First-principles data

Formula & Symmetry & Case & Method & Remark & Result & measured \\
\hline
GaAl3N4 & P-43m & - & DFT-PBE & - & lattice constant a 4.439 Å; density 3.925 g/cm³; mean distance to the nearest neighbour 1.915 Å & - \\
AuCuSi$_4$Ti$_2$ & P$\bar{4}$m2, No. 115 & - & DFT-PBE & - & calculated band gap 0.00 eV & - \\
rock salt InTe & - & [001] axis strained uniaxially by -2% & PET-OMat-S (machine-learned potential) & - & volume 30.9 Å³/atom & unstrained InTe (Fm-3m): volume = 29.22 Å³/atom (diffraction) \\
PtNi5Si3 & Amm2 & - & DFT-PBEsol & - & formation energy -0.59 eV/atom & - \\
InO$_4$P & Pnma, No. 62 & [010] axis strained uniaxially by +1.2% & PET-OMAD-S (machine-learned potential) & - & volume 12.6 Å³/atom & unstrained InO4P (Cmcm): volume = 11.75 Å³/atom (diffraction) \\
fcc Co & - & - & DFT-PBEsol & - & density of states within about 0.2 eV of the Fermi level 1.142 states/eV per atom; mean Fermi velocity 3.741 10⁵ m/s; spin polarisation near the Fermi level -73.83 %; largest spin moment on one atom 1.612 μB & Co (cubic close-packed (fcc), nanocrystalline, Fm-3m): ordered moment = 1.8 μB (film, 21.6 nm, for Co, 300 K, SQUID magnetometry) \\
Ba$_2$LuO$_6$Ru & Fm$\bar{3}$m, No. 225 & - & DFT-PBEsol & not the ground state & calculated band gap 0.00 eV & - \\
Heusler Co$_2$GeMn & - & - & DFT-r2SCAN & - & net magnetic moment 1.26 μB/atom & saturation moment per atom = 1.245 μB (5 K, SQUID magnetometry) \\
Mn$_6$NaO$_{13}$Ti$_2$ & R$\bar{3}$, No. 148 & - & PBE+U & - & net magnetic moment 1.14 μB/atom & - \\
WSe3 & Pm-3m & - & WC & - & volume 29.4 Å³/atom & - \\
IMnSbSe$_2$ & C2/m, No. 12 & spin polarization neglected & DFT-PBEsol & - & volume 22.2 Å³/atom & IMnSbSe2 (C2/m): volume = 27.15 Å³/atom (153 K, diffraction) \\
Rh & Fm-3m & - & rSCAN & - & elastic constant C44 195.4 GPa; Poisson's ratio (Hill average) 0.260; longitudinal speed of sound in a polycrystal 6.329 km/s; transverse speed of sound in a polycrystal 3.602 km/s; elastic Debye temperature 497.8 K & C44 = 184.1 GPa (single crystal, 300 K), Poisson's ratio = 0.27, longitudinal speed of sound = 6190 m/s (fcc, 293 K), transverse speed of sound = 3470 m/s, Debye temperature = 480 K (compiled low-temperature limit) \\
rock-salt ZrO & Fm-3m & - & AM05 & doubtful & mean Fermi velocity 6.992 10⁵ m/s & - \\
MnCoNi6 & P4/mmm & +0.8% biaxial strain in the (001) plane & SevenNet-0 (machine-learned potential) & - & volume 11.1 Å³/atom & - \\
Ni2AuSn & Pm-3m & - & DFT-PBE & - & formation energy -0.05 eV/atom & - \\
PbHgSTe & Pmm2 & - & DFT-PBEsol & - & formation energy -0.20 eV/atom & - \\
B$_2$Mn & P6/mmm, No. 191 & -1.5% (0001) biaxial strain & AM05 & - & volume 7.3 Å³/atom & unstrained B2Mn (P6/mmm): volume = 7.92 Å³/atom (diffraction) \\
Al$_4$Co$_2$MnNi & Cmmm, No. 65 & - & PW91 & - & density of states within about 0.4 eV of the Fermi level 0.546 states/eV per atom; spin polarisation near the Fermi level -24.64 %; largest spin moment on one atom 1.250 μB & - \\
GeMg$_2$S$_6$Ti & R3, No. 146 & - & MACE-MPA-0 (machine-learned potential) & - & shear modulus (Hill average) 18.84 GPa; Young's modulus (Hill average) 51.30 GPa; elastic constant C11 99.97 GPa; elastic constant C12 63.78 GPa; elastic constant C13 34.26 GPa; elastic constant C33 95.94 GPa & - \\
ordered In$_{0.5}$Ga$_{0.5}$Te & P$\bar{6}$m2, No. 187 & - & SevenNet-0+D3(BJ) (machine-learned potential) & without LO-TO splitting & highest zone-center phonon frequency 242 cm-1 & - \\
ZrSi4C3Ge2 & R3m & at 8 GPa & PET-OMat-S (machine-learned potential) & - & volume 14.4 Å³/atom & - \\
GePtSTe & R3m, No. 160 & - & DFT-PBEsol & - & formation energy -0.10 eV/atom & - \\
ordered Ge$_{0.1}$Si$_{0.9}$ & Cm, No. 8 & - & HSE06@PBE & - & calculated smallest direct gap 1.516 eV & - \\
BaHfTi2O7 & Imma & - & SevenNet-0 (machine-learned potential) & without LO-TO splitting & highest zone-center phonon frequency 934 cm-1 & - \\